Q: What does DFT-PBE give for CuCoAl2 (space group P4/mmm)?
A: The bulk modulus B is 141 GPa.

Task: estimate the DFT-r2SCAN result for Y2AlN3 (space group Immm).
Answer: bulk modulus B 180 GPa

Q: What does PET-OMAD-S (machine-learned potential) give for CdTe (space group Fm-3m) (same cell size and shape as SnTe)?
A: The bulk modulus B is 31 GPa.
As measured, CdTe (6-coordinate, Fm-3m) has a bulk modulus of 68.7 GPa (high-pressure phase).

Q: What does revPBE give for B2 RhAl?
A: The bulk modulus B is 188 GPa.

Task: estimate the DFT-PBEsol result for Zn2STe (space group P3m1).
Answer: bulk modulus B 60 GPa

Q: What does EAM (force field) give for Fe2Au3Ni3 (space group Pmmm)?
A: The bulk modulus B is 136 GPa.

Task: estimate the PET-OMat-S (machine-learned potential) result for HgCd2SeTe2 (space group I-4m2).
Answer: bulk modulus B 37 GPa

Q: What does MEAM (force field) give for fcc Ir (space group Fm-3m)?
A: The bulk modulus B is 372 GPa.
As measured, it has a bulk modulus of 355 GPa.